DFT results

According to PET-OMat-S (machine-learned potential), Ti7Nb2 in P-6m2 (+1.6% uniaxial strain along [0001]) has an energy relative to the unstrained cell of 3.142 meV/atom and a uniaxial stress, positive in tension of 3.615 GPa.

At the PBEsol level, BaNbIr6Si4 in P6/mmm shows a volume of 16.1 Å³ per atom.

At the PET-OMAD-S (machine-learned potential) level, K5Cl3Br2 in R-3m shows an elastic constant C44 of 12.74 GPa, a Poisson's ratio (Hill average) of 0.286, a longitudinal speed of sound in a polycrystal of 3.521 km/s, a transverse speed of sound in a polycrystal of 1.929 km/s and an elastic Debye temperature of 201.2 K.

According to GW (G₀W₀@PBE), Li2BiNbO6 in R3 has a calculated band gap of 2.67 eV.

At the PW91 level, AgCu2Al in P3m1 (remark: doubtful) shows a density of states within about 0.4 eV of the Fermi level of 0.252 states/eV per atom.

At the HSE06 level, V2SSe3 in P3m1 (on the lattice of Nb2SSe3) shows a net moment of 0.34 μB per atom.

At the PBEsol level, Ag3As in Pmm2 (remark: without LO-TO splitting) shows a top optical phonon of 166 cm⁻¹.

According to PBEsol, Mg3Zn3S5Se in P3m1 has a volume of 17.0 Å³ per atom.

According to r2SCAN+rVV10, MgZnO2 in P3m1 (remark: doubtful: it includes the strain energy of another functional's geometry) has an energy of formation of -2.32 eV per atom.

According to PET-OMAD-S (machine-learned potential), SrTiPt2Ga2 in Imm2 (at 1 GPa) has a volume of 18.8 Å³ per atom.

According to PBEsol, Ti2WAl5 in Pmm2 (+2% biaxial strain in the (001) plane, other dimensions held) has a calculated band gap of 0.00 eV.

According to HSEsol, a sheet of Y2Sb4Te9 (on the lattice of Bi2Sb4Te9) has a calculated smallest direct gap of 1.419 eV.

According to PBEsol, Nb8Ni2SnSi in P422 (+1.5% biaxial strain in the (110) plane) has a strain normal to the (110) plane of -1.202 %.

At the AM05 level, Ti3Ta3C4Si2 in P3m1 shows a density of states within about 0.4 eV of the Fermi level of 0.372 states/eV per atom.

According to PBE, rock-salt caesium fluoride in Fm-3m (+3% biaxial strain in the (001) plane) has an energy relative to the unstrained cell of 5.118 meV/atom and a mean in-plane stress, positive in tension of 1.040 GPa.

According to MACE-MPA-0 (machine-learned potential), bismuth orthoniobate in Cmmm has a shear modulus (Hill average) of 57.59 GPa and a Young's modulus (Hill average) of 154.1 GPa.

At the PBE level, HfZrN2 in P-3m1 (remark: doubtful) shows a density of states within about 0.2 eV of the Fermi level of 0.297 states/eV per atom.

At the PBEsol level, Li3Ag in I4/mmm shows an elastic constant C33 of 32.26 GPa, an elastic constant C44 of 23.20 GPa, a Poisson's ratio (Hill average) of 0.324, a longitudinal speed of sound in a polycrystal of 3.629 km/s, a transverse speed of sound in a polycrystal of 1.852 km/s and an elastic Debye temperature of 244.7 K.

At the PBE level, MnFeB8 in C2/m shows a volume of 7.3 Å³ per atom.

According to PBE, Cu7Zn in P2/m (+1.6% biaxial strain in the (001) plane) has a lattice constant a of 4.537 Å, a lattice constant b of 2.644 Å, a lattice constant c of 8.486 Å, a density of 8.464 g/cm³, a mean distance to the nearest neighbour of 2.570 Å and a shortest distance from Cu to its first shell of neighbours of 2.558 Å.

At the AM05 level, SnSb2S2Te2 in I-4m2 shows a density of states within about 0.2 eV of the Fermi level of 0.385 states/eV per atom.

According to PBE+D3, Mg2GeSiN4 in P2_1 (-0.5% biaxial strain in the (010) plane) has a mean electron mass of 0.30 electron masses.

At the PBEsol level, lanthanum lutetium oxide in P3m1 (-0.75% biaxial strain in the (0001) plane) (remark: without LO-TO splitting) shows a top optical phonon of 526 cm⁻¹.

According to PBE, t-tellurium has an elastic constant C33 of 66.55 GPa, an elastic constant C44 of 32.23 GPa, a Poisson's ratio (Hill average) of 0.216, a longitudinal speed of sound in a polycrystal of 2.708 km/s, a transverse speed of sound in a polycrystal of 1.630 km/s and an elastic Debye temperature of 164.6 K. In experiments on Te (P3221), the C33 is 71 GPa (single crystal), the C44 is 31.3 GPa (single crystal, 295 K, sound velocity), the Poisson's ratio is 0.33 (hexagonal), the longitudinal speed of sound is 2610 m/s (hexagonal, 293 K), the transverse speed of sound is 1.41 km/s (polycrystal, 98% dense, ultrasonic pulse-echo) and the Debye temperature is 153 K (trigonal).